Calculated properties

crystal & symmetry & method & ρ [g/cm^3] & avg. NN distance rNN [Å] & unit cell dimension a [Å] & cell length c [Å] & mean distance between the rhodium site and the 4 closest atoms [Å] & experiment \\
\hline
B2 C1 La1 Rh2 & I4/mmm, #139 & PBEsol & 8.254 & 1.938 & 3.850 & 10.27 & 2.200 & a = 3.896, c = 10.247 Å (polycrystal, powder X-ray diffraction) \\